First-principles data

At the DFT-r2SCAN level, silver lead oxide (Ag2PbO2) (C2/c) (-4.5% equibiaxial strain in (001)) shows a strain energy Es of 11.59 meV atom⁻¹ and a mean in-plane stress σ∥ (positive = tensile) of -2.303 GPa. As measured, unstrained SrTiO3 (I4/mcm) has a volume of 11.84 Å³/atom (diffraction). At the DFT-r2SCAN level, antiferrodistortive SrTiO3 (+1% axial strain in the [001] direction) shows an average volume per atom of 12 A^3/atom.